Simulation summary

[r²SCAN] Sr2CuFeO3S (P4/nmm, no. 129): maximum local spin magnetic moment μ_spin within a sphere = 3.61 Bohr magnetons; vs experiment: ordered moment 3.42 μB (for Fe, 1.5 K, neutron powder diffraction)
[r2SCAN+U+rVV10] K2CoCl4 (P2_1/c, no. 14): maximum local spin magnetic moment μ_spin within a sphere = 2.58 Bohr magnetons, splitting between spin-up and spin-down bands averaged over the top 1 eV of filled states = 0.009 eV, mean spin-splitting energy over the first 1 eV of the unoccupied bands = 0.004 eV, energy by which the best altermagnetic configuration is favored over the best non-altermagnetic one = 0.0 meV per magnetic atom
[r2SCAN+U] CuTiF6 (P-1, no. 2): maximum local spin magnetic moment μ_spin within a sphere = 0.84 Bohr magnetons
[r²SCAN] PbEuTeO6 (P312, no. 149): maximum local spin magnetic moment μ_spin within a sphere = 6.45 Bohr magnetons
[r²SCAN] VCrIr6 (P-6m2, no. 187): maximum local spin magnetic moment μ_spin within a sphere = 1.94 Bohr magnetons
[r2SCAN+U+rVV10] Ti2I3Br3 (P-62m): maximum local spin magnetic moment μ_spin within a sphere = 0.83 Bohr magnetons, energy by which the best altermagnetic configuration is favored over the best non-altermagnetic one = -0.4 meV per magnetic atom
[r2SCAN+U] MnAsO4·H2O (C2/c, no. 15): maximum local spin magnetic moment μ_spin within a sphere = 3.34 Bohr magnetons, energy by which the best altermagnetic configuration is favored over the best non-altermagnetic one = -2.4 meV per magnetic atom
[r²SCAN] AgCrTiS4 (I2_12_12_1, no. 24): maximum local spin magnetic moment μ_spin within a sphere = 2.76 Bohr magnetons, energy by which the best altermagnetic configuration is favored over the best non-altermagnetic one = -33 meV per magnetic atom